Calculated properties

Compound	Symmetry	System	Functional	Remark	ε(0)	experiment
Be2PN3	Cmc21	at 10 GPa	r²SCAN+D4	-	8.2	-
8H-SiC	P63mc	under uniaxial strain of -1.5% in the [1-100] direction	r²SCAN+D3(BJ)-ATM	-	9.8	unstrained SiC (cubic): static permittivity 9.72 (298 K, from infrared)
Rb2Li2ThO4	C2/m	+1.5% (010) biaxial strain	DFT-PBEsol	-	14.8	-
CaAg2Te2	P-3m1	-	DFT (LDA)	doubtful	15.2	-
CaZn2TeO6	R3	-	DFT-PBEsol	-	16.5	-
Zn2PN3	Cmc21	-	DFT-PBEsol	-	10.8	-
Li2ZnSiS2Se2	C2	-	DFT-PBEsol	-	8.0	-
SrLi2GeS2Se2	C2	(001) biaxial strain, ε_∥ = +2%, ε_⊥ = 0	DFT-PBEsol	-	11.2	-
BeZn4Se2Te3	Cm	at 2 GPa	DFT-r2SCAN	-	9.6	-
ilmenite-type MgGeO3	R-3	-	r²SCAN+D3(BJ)	-	10.0	MgGeO3 (Pbca): static permittivity 6.8 (polycrystal, microwave dielectric measurement)
LiCd2AlS4	I-42m	-	DFT-r2SCAN	-	7.9	-
K5AuBr4	C2/m	-	DFT-r2SCAN	-	5.1	-
NaLiCa2AsP	Pmm2	1 + 1 superlattice	r²SCAN+D3(BJ)	-	9.9	-
CaBiS2Cl	C2/m	-	DFT-PBEsol	-	19.9	-
MgSc2HfO6	R3	-	DFT-r2SCAN	-	16.6	-
zinc-blende CdS	F-43m	-	r²SCAN+D4	-	8.9	CdS (wurtzite, zincblende): static permittivity 8.9 (300 K)